Calculated properties

Q: What does DFT (PBEsol) give for ZnAlNO (Pmc21)?
A: The atomic volume is 11 Å³/atom.

Task: estimate the SevenNet-l3i5 (machine-learned potential) result for L12 TiPd3 (Pm-3m) (-2.4% biaxial strain in the (111) plane).
Answer: atomic volume 15 Å³/atom
Experimentally, unstrained TiPd3 (Pm-3m) has a volume of 13.94 Å³/atom (diffraction).

Q: What does r2SCAN meta-GGA give for orthorhombic ordered Ba<sub>0.75</sub>Ca<sub>0.25</sub>Te<sub>0.5</sub>Se<sub>0.5</sub> (Ima2)?
A: The atomic volume is 37 Å³/atom.

Task: estimate the DFT (PBEsol) result for hexagonal vanadium monoselenide (P6<sub>3</sub>/mmc) (biaxial ε<sub>∥</sub> = -2%, (0001) plane) (remark: not the ground state).
Answer: atomic volume 16 Å³/atom
Experiment gives unstrained VSe (P63/mmc) a volume of 16.59 Å³/atom (diffraction).